Computed values

Calculations on DyRh2Si2 [I4/mmm] with PBEsol yield a lattice constant a of 4.018 Å, a lattice constant c of 9.908 Å, a theoretical density of 8.815 g/cm^3, a mean nearest-neighbour (NN) spacing of 2.517 Å and a minimum interatomic distance of 2.374 Å. Experiment gives it a = 4.022, c = 9.9 Å.